TaIrCo2 intermetallic [P4/mmm]; r2SCAN; V/N 12.9 Å³/atom
NbRu [Cmmm]; PBEsol; V/N 15.4 Å³/atom; vs measured: NbRu (P4/mmm): volume = 15.21 Å³/atom (diffraction)
Y4MgZnTe8 (yttrium magnesium zinc telluride) [F-43m], under 0.5 GPa pressure; PBE; V/N 34.3 Å³/atom
manganese disulfide (MnS2) [Pa-3]; MACE-MPA-0 (machine-learned potential); V/N 13.7 Å³/atom
Li2ZnCdP2 (lithium zinc cadmium phosphide) [P-4m2], uniaxially strained by -2% along [100]; CHGNet 0.3.0 (machine-learned potential); V/N 17.4 Å³/atom
Mo3Fe3Al2 intermetallic [R-3m]; PBEsol; V/N 13.0 Å³/atom
Al2 As3 Ga3 Sb2 [I-4m2], under 6 GPa pressure; PBEsol; V/N 23.6 Å³/atom
O8 Si2 Sn1 Ti1 [P3]; PBEsol; V/N 19.2 Å³/atom
HgCdSSe [P3m1]; r2SCAN+D3(BJ); V/N 27.1 Å³/atom
Hg4ZnSe5 (mercury zinc selenide) [R3m], uniaxially strained by -1% along [0001]; Stillinger-Weber (force field); V/N 26.8 Å³/atom
Rh2Ni3Al10 [P4/mmm], +3% biaxial strain in the (001) plane; PET-OMat-S (machine-learned potential); V/N 16.6 Å³/atom
CoPd2NiGe4 [Pm]; MACE-MPA-0 (machine-learned potential); V/N 15.0 Å³/atom
Sr3ZrHf2O9 (strontium zirconium hafnium oxide) [P4/mmm]; PET-MAD-S 1.6 (machine-learned potential); V/N 14.0 Å³/atom
Ti2Ni intermetallic [Fd-3m]; PET-MAD-S 1.6 (machine-learned potential); V/N 14.8 Å³/atom; vs measured: volume = 15.11 Å³/atom (diffraction)
C1 Ge2 Si1 [R3m], under 4 GPa pressure; LDA; V/N 14.6 Å³/atom
SrPbTi2S6 (strontium lead titanium sulfide) [P4/mmm]; PBEsol; V/N 20.9 Å³/atom
Al4 As3 P1 [Pmm2]; PBEsol; V/N 22.3 Å³/atom
As4 S1 Se1 [P-3m1]; r2SCAN+D3(BJ); V/N 21.6 Å³/atom
Cd5 Se4 Te1 [I-4m2]; PET-OMat-S+D3(BJ) (machine-learned potential); V/N 29.8 Å³/atom
Cd4MnSe5 [R3m], at 4 GPa; PBEsol; V/N 25.7 Å³/atom
Cl1 H1 Na2 [R-3m], +0.5% isotropic strain within the (10-10) plane; PBE; V/N 19.2 Å³/atom
Al1 B1 N2 [R3m]; rSCAN; V/N 8.2 Å³/atom
cadmoselite (cadmium selenide); r2SCAN; V/N 28.9 Å³/atom; vs measured: volume = 28.05 Å³/atom (diffraction)
Lu2CoGe4 (lutetium cobalt germanide) [Cmcm]; PBE; V/N 18.8 Å³/atom
Co2NiSi6 (cobalt nickel silicide) [P-3m1], under 16 GPa pressure; GFN1-xTB (tight binding); V/N 12.8 Å³/atom
B1 Ga3 Sb4 [R3m]; LDA; V/N 25.2 Å³/atom
Hg5 S3 Se1 Te1 [Imm2]; rSCAN; V/N 28.6 Å³/atom
CaHfMoO6 (calcium hafnium molybdenum oxide) [P312]; r2SCAN; V/N 13.3 Å³/atom
S5 Se3 Zn8 [P3m1], +3% isotropic strain within the (0001) plane; PET-OMat-S+D3(BJ) (machine-learned potential); V/N 21.5 Å³/atom
V2TaMoS8 (vanadium tantalum molybdenum sulfide) [P-6m2], +1.5% isotropic strain within the (0001) plane; PBE+D3(BJ); V/N 17.8 Å³/atom
TaZrC2 (tantalum zirconium carbide) [P4/mmm]; LDA; V/N 11.5 Å³/atom
Sn5Bi intermetallic [R-3m]; PET-OMat-S (machine-learned potential); V/N 31.7 Å³/atom